Task: estimate the PET-OMat-S (machine-learned potential) result for rhombohedral ordered PbSe0.5Te0.5 (R-3m).
Answer: volume per atom 32.6 Å3/atom

Task: estimate the DFT (PBE) result for MnCoPtNi5 (Pmmm).
Answer: longest Ni–X distance (X = first-shell neighbor) 2.590 Å

Task: estimate the rev-vdW-DF2 result for hexagonal NbSe4V (P-6m2).
Answer: average DOS within approximately ±0.2 eV of the Fermi level 0.698 states/eV per atom, spin polarization near the Fermi level -22.02 % and maximum atom-resolved spin moment 0.841 μ_B

Task: estimate the DFT (PBEsol) result for trigonal Cl3InNa2 (P-3m1) (remark: doubtful).
Answer: m_h* (harmonic average over directions) 2.843 m0

Task: estimate the EAM (force field) result for trigonal AgCoNi (P3m1) (-0.75% uniaxial strain along [0001]).
Answer: volume per atom 13.4 Å3/atom

Q: What does DFT (LDA) give for a two-dimensional crystal of BrCILu2N (remark: doubtful)?
A: The WF is 4.82 eV.

Q: What does PBE+D3 give for α-LiMgP?
A: The volume per atom is 17.8 Å3/atom.

Q: What does MACE-MPA-0 (machine-learned potential) give for h-zirconium ruthenium phosphide?
A: The formation energy is -1.12 eV atom⁻¹.

Q: What does DFT (r2SCAN) give for alpha-SnS (Pnma) (remark: doubtful: it includes the strain energy of another functional's geometry)?
A: The formation energy is -0.50 eV atom⁻¹.
In the lab, it shows a formation enthalpy of -0.5182 eV/atom (298 K).

Task: estimate the DFT (LDA) result for orthorhombic ordered Sn0.75Si0.25O2 (Cmmm) (at 20 GPa).
Answer: m_h* (harmonic average over directions) 1.440 m0

Q: What does PBE+D3(BJ) give for orthorhombic ordered WS1.5Te0.5 (Imm2) (+1.2% biaxial strain in the (010) plane)?
A: The longest W–X distance (X = first-shell neighbor) is 2.721 Å and the lattice strain Δd/d_0 of the (010) planes is -0.430 %.

Task: estimate the DFT (LDA) result for tetragonal Pb4S3SnTe2 (I4mm).
Answer: cell parameter a 4.304 Å, c 30.13 Å, density 7.729 g/cm3 and mean nearest-neighbour (NN) spacing 2.892 Å

Task: estimate the HSE06@PBE result for rhombohedral AlGaO3 (R32) (-1% biaxial strain in the (0001) plane).
Answer: theoretical band gap 6.04 eV
When AlGaO3 (alloy, R-3c) is measured, the band gap is 6.45 eV (film, XPS energy-loss onset).

Q: What does DFT (LDA) give for Janus SSeSn (+0.75% biaxial strain in the (0001) plane)?
A: The theoretical E_g^dir is 0.902 eV.

Task: estimate the DFT (r2SCAN) result for orthorhombic ordered In0.5Ga0.5P0.5As0.5 (Pmm2) (-1.2% uniaxial strain along [010]).
Answer: theoretical band gap 0.58 eV

Q: What does DFT (PBE) give for tetragonal InN2Y (I4_1/amd)?
A: The m_h* (harmonic average over directions) is 0.642 m0, the shear modulus (VRH average) is 90.18 GPa, the aggregate Young's modulus Y (VRH) is 226.4 GPa, the second-order elastic constant C11 is 240.6 GPa and the second-order elastic constant C12 is 83.74 GPa.